First-principles data

At the DFT (r2SCAN) level, monoclinic ordered Mg0.5Zn0.5S0.25Se0.75 (space group Cm, No. 8) shows an average volume per atom of 24 Å^3/atom.

According to DFT (r2SCAN), delta-WN has an average volume per atom of 10 Å^3/atom. When it is measured, the volume is 10.23 Å³/atom (diffraction).